Simulation summary

DFT-PBEsol predicts that pyrite-type ruthenium diselenide has a volume per atom of 17.3 Å3/atom. Experimentally, RuSe2 (Pa-3) has a volume of 17.41 Å³/atom (diffraction).